With hybrid DFT (HSE06), we obtain for WV5N3 (space group P3m1) a calculated bandgap energy of 0.00 eV. Calculations on LaMnSbO6 (space group P312) with B1WC yield a calculated bandgap energy of 3.81 eV. Calculations on Na2CaGeCl6 (space group R3) (-2.25% biaxial strain in the (0001) plane) with hybrid DFT (HSE06) yield a calculated bandgap energy of 5.04 eV. With LDA (VWN), we obtain for SnBi4S7 (space group P-3m1) a calculated bandgap energy of 0.52 eV. With hybrid DFT (HSE06), we obtain for CdZn3W4O16 (space group P2) a calculated bandgap energy of 4.41 eV. Calculations on CsRbNa2Zr2O6 (space group Amm2) with DFT (PBEsol) yield a calculated bandgap energy of 3.80 eV. With hybrid DFT (HSE06), we obtain for ScAl3N4 (space group Amm2) (at p = 4 GPa) a calculated bandgap energy of 4.13 eV. As measured, GaAl2N3 (alloy, P63mc) has a band gap of 4.87 eV (film, optical transmittance and reflectance). Calculations on GaAl2N3 (space group P-3m1) with DFT (LDA) yield a calculated bandgap energy of 2.80 eV. With DSH+SOC, we obtain for I2Br (space group C2) a calculated bandgap energy of 1.94 eV. Calculations on TiPdAl (space group P6_3/mmc) (ε_biax = -1% in the (0001) plane) with hybrid DFT (HSE06) yield a calculated bandgap energy of 0.00 eV. With HSE06@PBE, we obtain for MgCd2S3 (space group P3m1) (+2.4% biaxial strain in the (0001) plane) a calculated bandgap energy of 2.45 eV. With PBEsol+SOC, we obtain for Ba2HfS4 (space group I4/mmm) a calculated bandgap energy of 0.71 eV. With r2SCAN0, we obtain for CuZnHgBTe4 (space group I-4) a calculated bandgap energy of 1.92 eV. Calculations on SrCu2In5 (space group C2/m) with HSE03 yield a calculated bandgap energy of 0.00 eV. Calculations on KNa2Au3SbP (space group R3m) (+1.6% biaxial strain in (0001), no Poisson relaxation) with SOGGA11-X yield a calculated bandgap energy of 2.34 eV. With HSE06+D3(BJ), we obtain for InSnS3 (space group P-31m) (in the InGeS3 lattice) a calculated bandgap energy of 1.09 eV.